CaNi2Pd2Al6 in Amm2 by PET-OMat-S (machine-learned potential) -> cell volume per atom 16 Å3/atom
C6H7NS3 in No. 11 by r2SCAN+D3(BJ) -> cell volume per atom 12 Å3/atom
Ta2WRu4Co in No. 12 by vdW-DF3-opt1 -> cell volume per atom 14 Å3/atom
PrNi5 in No. 191, +1.6% biaxial strain parallel to (0001) by DFT (PBEsol) -> cell volume per atom 13 Å3/atom [measured: unstrained PrNi5 (P6/mmm): volume = 14.12 Å³/atom (diffraction)]
ordered Mg0.4Cd0.4Hg0.2Te in No. 8, -1% biaxial strain parallel to (001) by DFT (PBEsol) -> cell volume per atom 34 Å3/atom
MnFe5Co2 in Pmmm by DFT (PBEsol) -> cell volume per atom 11 Å3/atom
Ba2CoNiSb2 in No. 187 by hybrid DFT (HSE06) (remark: doubtful) -> cell volume per atom 29 Å3/atom
InAl4As4Sb in I-4m2 by vdW-DF3-opt1 -> cell volume per atom 25 Å3/atom
Ga3Al2AsNP3 in No. 20 by PET-MAD-S 1.6 (machine-learned potential) -> cell volume per atom 18 Å3/atom
Mg2GeO4 in No. 227, under 5 GPa by MACE-MPA-0+D3(BJ) (machine-learned potential) -> cell volume per atom 10 Å3/atom [measured: Mg2GeO4 (Fd-3m) at ambient pressure: volume = 10.01 Å³/atom (diffraction)]
NbW2MoS8 in No. 156 by rVV10 -> cell volume per atom 19 Å3/atom
V2Ru3Ir3 in R-3m by HSE12s -> cell volume per atom 13 Å3/atom